{"formula": "CsH2SI", "sg": "No. 51", "xc": "DFT-r2SCAN", "remark": "without LO-TO splitting", "highest phonon wavenumber at q = 0 (without LO–TO splitting) [1/cm]": 2498}
{"formula": "Pb2MgSnTe4", "sg": "No. 160", "xc": "PET-MAD-S 1.6 (machine-learned potential)", "wavenumber of the lowest-lying optical phonon at the Brillouin zone centre (negative if imaginary) [1/cm]": 38.64}
{"formula": "B19 VPt", "sg": "No. 51", "xc": "DFT-PBEsol", "volume per atom [Å^3/atom]": 13.7, "experiment": "VPt (P4/mmm): volume 14.08 Å³/atom (diffraction)"}
{"formula": "CaSc2SnO6", "sg": "R3", "case": "on the lattice of CaY2SnO6", "xc": "DFT-PBEsol", "static dielectric constant ε_0": 24.2}